First-principles data

trigonal GeSi₃ in P3m1, neutral germanium monovacancy (site 4 of 4), 48 atoms/cell
functional: HSE06
remark: doubtful: the moment doesn't fit the electron count, so bands are partly filled on this k-mesh
theoretical energy of the lowest unoccupied state relative to the highest occupied state: 0.000 eV
total spin magnetic moment of the cell: 2.5 μ_B
maximum local spin moment: 0.181 μ_B

BiSbTe3, neutral Te vacancy (next to 2 Bi and 1 Sb) in a sheet, 20-atom cell
functional: HSE06@PBE
theoretical widest gap in the density of states around E_F: 0.541 eV
theoretical energy of the lowest unoccupied state relative to the highest occupied state: 0.541 eV

rhombohedral GaAlO₃ in R3̄, (0001) facet, slab thickness = 8.8 Å
functional: PBEsol
VBM depth below vacuum: 6.66 eV

monoclinic Bi₂Ti₄O₁₁ in C2/m, neutral bismuth monovacancy, relative to the pure elements, supercell of 34 atoms
functional: SevenNet-l3i5 (machine-learned potential)
defect formation energy: 5.77 eV

tetragonal MgH₂, (001) facet, slab thickness = 9.0 Å
functional: PET-OMat-S (machine-learned potential)
E_surf: 0.67 J/m2

tetragonal GaAl₂As₃ in I4̄m2
functional: HSE06
theoretical E_g^dir: 2.090 eV

hexagonal MoWN₂ in P6̄m2, (112̄0) facet, slab thickness = 8.5 Å
functional: r²SCAN
electronic DOS in a window of about ±0.2 eV centered on the Fermi energy: 0.415 states/eV per atom

tetragonal SiS₂
functional: PBE
volume: 23.3 A^3/atom
experiment: volume = 21.34 Å³/atom (diffraction)

hexagonal Sr₆AlGaN₆ in P6̄, silicon-for-nitrogen substitution (next to 1 Ga), site fraction 1/12
functional: AM05
total spin magnetic moment of the cell: 1 μ_B
maximum local spin moment: 0.180 μ_B

rhombohedral TiCrC₂ in R3̄m, (112̄0) facet, slab thickness = 4.4 Å
functional: PBE
remark: doubtful: it includes the strain energy of another functional's geometry
E_surf: 2.87 J/m2

cubic Cs₂TeI₆ in Fm3̄m, (111) facet, slab thickness = 13.4 Å
functional: HSE06@PBE
EA: 4.08 eV

GeSiO4 in P21/c, (001) surface, 4.7 Å film
functional: PBE
remark: doubtful
E_surf: 0.65 J/m2

hexagonal ThAl₃ in P6₃/mmc, neutral thorium-on-aluminum antisite, Th-rich environment, 24 atoms per supercell
functional: r2SCAN+SOC
remark: doubtful: it includes the strain energy of another functional's geometry
defect formation energy: 1.66 eV

trigonal TiTaC in P3m1
functional: PET-OMat-S (machine-learned potential)
heat of formation: -0.64 eV atom⁻¹

In2AlAs2Sb in Imm2, (100) surface, 6.4 Å film
functional: PW91
theoretical E_g^dir: 0.692 eV

trigonal GaAlNP in P3m1, (112̄0) facet, slab thickness = 8.6 Å
functional: HSE06
EA: 3.46 eV

monoclinic TaWSe₄ in Cm, 2D sheet, 2 layers thick
functional: PBEsol
theoretical band gap E_g: 0.00 eV

triclinic HfTiTa₄Nb₂C₈ in P1̄
functional: SevenNet-l3i5 (machine-learned potential)
isotropic aggregate V_S: 3.849 km s⁻¹
θ_D^el: 567.1 K

orthorhombic VW₂NbS₈ in Pmm2
functional: PBE+D3(BJ)
a: 3.189 angstrom
lattice parameter b: 11.87 angstrom
lattice parameter c: 5.533 angstrom

Ta2AsP in P-6m2, neutral P vacancy, 36-atom cell, from the pure elements
functional: PBEsol
defect formation energy: 4.90 eV

4H-SnS₂, 2D sheet, 3 layers thick
functional: PBE+D3(BJ)
VBM depth below vacuum: 6.65 eV
experiment: SnS2 (P-3m1): ionisation energy = 6.54 eV

tetragonal LiPd₅PtCd in P4/mmm
functional: r²SCAN
theoretical band gap E_g: 0.00 eV

beta-Co, substitutional iridium, site fraction 1/27
functional: PBEsol
electronic DOS in a window of about ±0.4 eV centered on the Fermi energy: 1.193 states/eV per atom
spin polarisation near the Fermi level: -54.42 %
total spin magnetic moment of the cell: 42.82 μ_B
maximum local spin moment: 1.678 μ_B

orthorhombic TaMo in Cmmm, (100) facet, slab thickness = 9.6 Å
functional: PBEsol
average nearest-neighbor distance: 2.672 angstrom
film thickness (nucleus to nucleus): 7.870 angstrom
minimum atomic pair distance r_min: 2.616 angstrom

rhombohedral KPt₂Se₃ in R3̄m, gold-for-platinum substitution (6-fold site), site fraction 1/8
functional: r2SCAN+rVV10
theoretical energy of the lowest unoccupied state relative to the highest occupied state: 0.000 eV

rock-salt NbC in Fm3̄m, (001) facet, slab thickness = 11.1 Å
functional: LDA
electronic DOS in a window of about ±0.2 eV centered on the Fermi energy: 0.362 states/eV per atom

monoclinic Si₄GeSn₃ in P2, arsenic-for-tin substitution (next to 2 Si and 2 Sn), site fraction 1/12
functional: PBE
remark: doubtful
electronic DOS in a window of about ±0.4 eV centered on the Fermi energy: 0.151 states/eV per atom

Ni2Pt4Si3 in Amm2
functional: LDA
electronic DOS in a window of about ±0.4 eV centered on the Fermi energy: 0.285 states/eV per atom

rhombohedral Cd₃GeS₄ in R3m
functional: PBE
electronic DOS in a window of about ±0.4 eV centered on the Fermi energy: 0.088 states/eV per atom
enthalpy of mixing ΔH_mix from the R3m end members GeS and CdS: -9.441 meV per atom

tetragonal Hf₈N₅ in P4̄m2, neutral hafnium monovacancy (site 2 of 4), 26 atoms/cell
functional: AM05
electronic DOS in a window of about ±0.4 eV centered on the Fermi energy: 0.441 states/eV per atom

K2Hg7 in P-3m1
functional: MACE-MPA-0 (machine-learned potential)
heat of formation: -0.22 eV atom⁻¹

trigonal HfTiSn₂S₈ in P3m1, indium-for-tin substitution (site 1 of 2), site fraction 1/6
functional: PBE+D3(BJ)
a: 3.586 angstrom
lattice parameter c: 22.64 angstrom
average distance from the dopant site to its 6 nearest neighbors: 2.600 angstrom
relative change in mean atomic volume: -1.018 %